filled skutterudite PrRu4Sb12: calculated and measured properties

Bulk modulus: calculated: r2SCAN 104 GPa | measured: 111 GPa (filled skutterudite)
Debye temperature: calculated: r2SCAN 298 K | measured: 232 K (calorimetric, low-temperature heat capacity); 231 K (single crystal, calorimetric, T^3 term of heat capacity)